formula, symmetry, functional, lattice parameter a [Å], observed
vacancy-ordered double perovskite Cs2TeBr6, Fm-3m, hybrid DFT (HSE06), 11.302, "a = 10.869 Å (powder, synchrotron X-ray diffraction)"